First-principles data

Q: What does HSE06 give for Al<sub>2</sub>Cu<sub>2</sub>PtIrTi<sub>2</sub> (P-4m2, no. 115)?
A: The density of states N(E) averaged over approximately E<sub>F</sub> ± 0.2 eV is 0.449 states/eV per atom.

Task: estimate the MVS result for ordered HgSe<sub>0.75</sub>S<sub>0.25</sub> (Cm, no. 8).
Answer: strong-absorption onset (α = 10 μm⁻¹) 3.049 eV, index of refraction n for 589 nm light 2.932, optical extinction coefficient at a wavelength of 589 nm 0.038, index of refraction n for 193 nm light 1.554 and optical extinction coefficient at a wavelength of 193 nm 1.988

Task: estimate the PBEsol result for Cu<sub>3</sub>Zr<sub>5</sub> (P4/mmm, no. 123).
Answer: V/N 18 Å3/atom

Task: estimate the SevenNet-l3i5 (machine-learned potential) result for SbB<sub>2</sub>NAs<sub>2</sub> (Imm2, no. 44).
Answer: formation energy from the elements 0.1 eV atom⁻¹

Task: estimate the N12-SX result for BaMgAg2Nb2O8 (P-3).
Answer: calculated lowest direct band-gap energy E<sub>dir</sub> 4.227 eV

Task: estimate the SCAN result for ordered Ba<sub>0.25</sub>Sr<sub>0.25</sub>Ca<sub>0.5</sub>S<sub>2</sub> (P422, no. 89).
Answer: reciprocal of the direction-averaged inverse hole effective mass 0.506 m0

Task: estimate the HSE06 result for MgCa<sub>2</sub>GeN (P4/mmm, no. 123).
Answer: bulk modulus 66 GPa

Task: estimate the r2SCAN result for BaSiO<sub>3</sub> (P2<sub>1</sub>2<sub>1</sub>2<sub>1</sub>, no. 19) (at 1.5 GPa).
Answer: calculated band gap 5.5 eV

Q: What does r2SCAN+D3(BJ) give for C<sub>18</sub>H<sub>14</sub>N<sub>2</sub>O<sub>2</sub>S<sub>2</sub> (P2<sub>1</sub>/c, no. 14)?
A: The b-axis length is 10.38 Å, the c is 18.47 Å, the density ρ is 1.591 g cm⁻³, the mean nearest-neighbor separation is 1.201 Å and the ∠(a, c) of the conventional cell is 91.98 deg.
In the lab, it shows a = 3.983, b = 10.6, c = 18.559 Å (single crystal, 296.2 K, single-crystal X-ray diffraction, on the paper's own axes).

Q: What does PBEsol give for Au<sub>5</sub>Mn (Cmmm, no. 65) (remark: without LO-TO splitting)?
A: The top zone-centre optical mode is 174 1/cm.

Q: What does PET-OMAD-S+D3(BJ) (machine-learned potential) give for C<sub>14</sub>H<sub>16</sub>Ag<sub>2</sub>N<sub>6</sub>O<sub>8</sub> (P-1, no. 2) (at 2 GPa)?
A: The V/N is 9 Å3/atom.
Measurements on C14H16Ag2N6O8 (P-1) at ambient pressure find a volume of 10.18 Å³/atom (153 K, diffraction).

Task: estimate the BLYP result for Na<sub>2</sub>SiSe<sub>3</sub> (Cmc2<sub>1</sub>, no. 36) (biaxially strained by +1% in the (001) plane).
Answer: reciprocal of the direction-averaged inverse hole effective mass 1.064 m0

Task: estimate the SCAN result for Pt<sub>4</sub>Mg<sub>2</sub>B (Cmmm, no. 65).
Answer: density of states N(E) averaged over approximately E<sub>F</sub> ± 0.2 eV 0.296 states/eV per atom

Task: estimate the SevenNet-0 (machine-learned potential) result for Ni<sub>9</sub>Y<sub>2</sub>Mg (R3m, no. 160) (biaxially strained by +0.75% in the (10-10) plane).
Answer: V/N 14 Å3/atom

Task: estimate the HSE06 result for TaKO<sub>3</sub> (Pnma, no. 62) (at 3 GPa).
Answer: electron effective mass m* 0.88 m0
Experimentally, TaKO3 (phase not stated) has an electron mass of 0.8 m_e (n-type, slightly oxygen-deficient, from transport, transport measurements).

Q: What does PBEsol give for Mo<sub>3</sub>V<sub>3</sub>Sb<sub>2</sub> (R32, no. 155)?
A: The V/N is 15 Å3/atom.

Task: estimate the PBEsol result for CrHf<sub>2</sub> (C2/m, no. 12).
Answer: density of states N(E) averaged over approximately E<sub>F</sub> ± 0.2 eV 0.849 states/eV per atom, isotropic shear modulus μ (Hill approximation) 60.60 GPa, aggregate Young's modulus Y (VRH) 158.6 GPa, polycrystalline Poisson's ratio ν (Hill average) 0.308, speed of sound (longitudinal, polycrystalline) 4.149 km/s and shear sound speed (polycrystalline) 2.184 km/s

Q: What does rev-vdW-DF2 give for In<sub>6</sub>TeSe<sub>2</sub>S<sub>3</sub> (P3m1, no. 156)?
A: The calculated band gap is 0.0 eV.

Q: What does LDA give for SrNaSb (P6<sub>3</sub>/mmc, no. 194) (uniaxial [1-100] strain of -0.5%)?
A: The calculated band gap is 0.0 eV.

Q: What does PBEsol give for Ba3In2O6 (I4/mmm) (-2.4% biaxial strain in the (001) plane)?
A: The median optical transition energy is 7.570 eV, the ΔE vs. the undeformed cell is 13.90 meV per atom and the average in-plane stress (tensile positive) is -5.419 GPa.

Task: estimate the HSE06 result for SnZr<sub>3</sub>Si (Cmmm, no. 65).
Answer: calculated band gap 0.0 eV

Q: What does rVV10 give for ReF6 (R-3) (on the lattice of MnF6)?
A: The magnetic moment is 0.1 Bohr magnetons per atom.

Q: What does r2SCAN give for Mo<sub>4</sub>CrSc (C2/m, no. 12)?
A: The average nearest-neighbor distance at the 8-coordinate Cr site is 2.708 Å.

Task: estimate the PET-MAD-S 1.6 (machine-learned potential) result for Ga<sub>2</sub>B<sub>3</sub>N<sub>5</sub> (Cm, no. 8).
Answer: bulk modulus 289 GPa

Task: estimate the PBEsol result for Al<sub>5</sub>AgTi<sub>4</sub> (P4/mmm, no. 123).
Answer: V/N 16 Å3/atom

Task: estimate the PBEsol result for MnNi3 (P63/mmc).
Answer: V/N 11 Å3/atom
Measurements on MnNi3 (Pm-3m) find a volume of 11.60 Å³/atom (diffraction).

Q: What does PBEsol give for RbAlP (C2/m) (-0.8% uniaxial strain along [010])?
A: The V/N is 25 Å3/atom.

Q: What does PBEsol give for Al<sub>6</sub>BP<sub>7</sub> (R3m, no. 160)?
A: The reciprocal of the direction-averaged inverse hole effective mass is 0.352 m0.

Task: estimate the r2SCAN result for ordered BaSi<sub>0.25</sub>Ge<sub>0.75</sub> (Cm, no. 8) (uniaxial [010] strain of -1.6%).
Answer: density of states N(E) averaged over approximately E<sub>F</sub> ± 0.2 eV 0.285 states/eV per atom, ΔE vs. the undeformed cell 1.591 meV per atom and uniaxial tensile stress (negative in compression) -0.983 GPa

Q: What does SCAN give for InS (Fm-3m) (at 1.5 GPa)?
A: The V/N is 22 Å3/atom.
When InS (Pnnm) at ambient pressure is measured, the volume is 23.29 Å³/atom (diffraction).

Q: What does AFQMC give for SnGe5N8 (F-43m)?
A: The cohesive energy of the solid is 4.473 eV atom⁻¹.

Q: What does TPSSh give for ZnPbMg<sub>2</sub>Te<sub>4</sub> (Pm, no. 6) (uniaxial [100] strain of +0.5%)?
A: The calculated band gap is 1.2 eV.